When TaTi₂SiC₄ (space group P3m1, #156) (uniaxial strain ∥ [0001]: -0.8%) is calculated with revTPSS, the density of electronic states g(E) within roughly 0.2 eV on either side of the Fermi level is 0.270 states/eV per atom. When Mg₂Sc₆C (space group Fm3̄m, #225) (fixed Mg₂Sc₆O cell) is calculated with r2SCAN+rVV10, the density of electronic states g(E) within roughly 0.2 eV on either side of the Fermi level is 0.995 states/eV per atom. When Y2AgSi (space group Amm2) is calculated with GGA-PBEsol, the density of electronic states g(E) within roughly 0.2 eV on either side of the Fermi level is 0.816 states/eV per atom, the mean carrier speed at the Fermi energy is 2.489 10⁵ m/s, the Voigt–Reuss–Hill shear modulus is 41.63 GPa, the Young's modulus (Voigt–Reuss–Hill average) is 106.3 GPa, the ħω_p (directional average) is 2.491 eV and the ρ_0λ averaged over transport directions is 25.16 10⁻¹⁶ Ω m². When CaMgSi (space group P6₃mc, #186) is calculated with rMS-RPBEl, the density of electronic states g(E) within roughly 0.2 eV on either side of the Fermi level is 0.070 states/eV per atom. We ran GAM on PtCuAl₂ (space group Fm3̄m, #225) and found that its density of electronic states g(E) within roughly 0.2 eV on either side of the Fermi level is 0.218 states/eV per atom, its mean carrier speed at the Fermi energy is 11.29 10⁵ m/s, its Voigt–Reuss–Hill shear modulus is 52.78 GPa, its Young's modulus (Voigt–Reuss–Hill average) is 141.7 GPa, its C11 is 168.3 GPa and its C12 is 140.7 GPa. When In2NAs (space group P-4m2) (-0.8% biaxial strain in the (001) plane) is calculated with r²SCAN, the density of electronic states g(E) within roughly 0.2 eV on either side of the Fermi level is 0.169 states/eV per atom, the mean carrier speed at the Fermi energy is 2.909 10⁵ m/s, the elastic strain energy is 0.944 meV/atom and the mean biaxial stress (tension positive) is -0.790 GPa. We ran BLYP on Pt₅Pd (space group Cmmm, #65) and found that its density of electronic states g(E) within roughly 0.2 eV on either side of the Fermi level is 2.047 states/eV per atom. We ran SCAN+rVV10 on MnCu₄In (space group F4̄3m, #216) (+3% strain along [110], no Poisson relaxation) and found that its density of electronic states g(E) within roughly 0.2 eV on either side of the Fermi level is 0.319 states/eV per atom, its spin polarization around the Fermi energy is 24.07 % and its maximum site-projected spin moment is 4.191 Bohr magnetons. As measured, unstrained MnCu4In (P63mc) has an ordered moment of 4.5 μB (for Mn, at 22 K, by neutron diffraction).